tetragonal tungsten hemiboride [I4/mcm, #140], +1.5% [100] uniaxial strain / r2SCAN / atomic volume: 12.3 Å³/atom; vs lab value: unstrained W2B (I4/mcm): volume = 12.26 Å³/atom (diffraction)
K2YO6Cl [Fm-3m] / r2SCAN+D3(BJ)-ATM / atomic volume: 11.9 Å³/atom